C (Fmmm): theory against experiment

Volume: calculated: rev-vdW-DF2 8.785 Å³/atom; rVV10 8.99 Å³/atom; optB88-vdW 8.815 Å³/atom; GFN1-xTB (tight binding) 8.548 Å³/atom; r²SCAN+rVV10 8.79 Å³/atom; vdW-DF2 9.249 Å³/atom; LDA 8.625 Å³/atom; r²SCAN+D3 8.89 Å³/atom | experiment: 8.74 Å³/atom (diffraction)